First-principles data

[HSE06] ZrIrZnIn [F-43m], uniaxial strain ε = +1% along [110] (remark: without LO-TO splitting): highest optical phonon frequency at Γ = 203 cm^-1
[PET-OMat-S+D3(BJ) (machine-learned potential)] Cs2SCl4Br2 [I4/mmm] (remark: without LO-TO splitting): highest optical phonon frequency at Γ = 326 cm^-1
[SevenNet-l3i5 (machine-learned potential)] LaPdMgGa2 [F222] (remark: without LO-TO splitting): highest optical phonon frequency at Γ = 240 cm^-1
[HSE06] RuGa2 [Fddd], at 3 GPa (remark: without LO-TO splitting): highest optical phonon frequency at Γ = 304 cm^-1
[PET-OMat-S (machine-learned potential)] Fe8Co2InSn [I4/mmm] (remark: without LO-TO splitting): highest optical phonon frequency at Γ = 276 cm^-1
[PET-OMat-S (machine-learned potential)] BaPdInAl [R3m] (remark: without LO-TO splitting): highest optical phonon frequency at Γ = 257 cm^-1
[PBEsol] Ba4SbTe2I [I4/mmm] (remark: without LO-TO splitting): highest optical phonon frequency at Γ = 120 cm^-1
[PBEsol] ReO3-type WO3, (111) plane strained biaxially by +3.6%, remaining dimensions unchanged (remark: without LO-TO splitting): highest optical phonon frequency at Γ = 508 cm^-1
[LDA] SnS2 [Fd-3m], uniaxial strain ε = -1.2% along [001] (remark: without LO-TO splitting): highest optical phonon frequency at Γ = 321 cm^-1; vs measured: unstrained SnS2 (P-3m1): highest zone-centre phonon = 339 cm⁻¹ (single crystal, room-temperature far-infrared reflectivity)
[r2SCAN] ordered Sn0.125Ge0.125Si0.75 [Pmm2], [010], [001] shear strain component = +4.5% (remark: without LO-TO splitting): highest optical phonon frequency at Γ = 492 cm^-1
[WC] BC8 Si, at 8 GPa (remark: without LO-TO splitting): highest optical phonon frequency at Γ = 529 cm^-1; vs measured: Si (Fd-3m) at ambient pressure: highest zone-centre phonon = 521 cm⁻¹ (at room temperature, by Raman spectroscopy)
[r2SCAN] Cd3MgS3Se [P3m1] (remark: without LO-TO splitting): highest optical phonon frequency at Γ = 356 cm^-1
[r2SCAN] ordered In0.5Ga0.5As0.75Sb0.25 [P3m1], at 1.5 GPa (remark: without LO-TO splitting): highest optical phonon frequency at Γ = 257 cm^-1
[rVV10] Sn3SeS5 [R3], uniaxial strain ε = -0.75% along [11-20] (remark: without LO-TO splitting): highest optical phonon frequency at Γ = 306 cm^-1
[optB86b-vdW] L12 Ni3Al (remark: without LO-TO splitting): highest optical phonon frequency at Γ = 334 cm^-1
[r2SCAN] ordered Mg0.25Cd0.75S [R3m], biaxially strained by -1.5% in the (10-10) plane (remark: without LO-TO splitting): highest optical phonon frequency at Γ = 374 cm^-1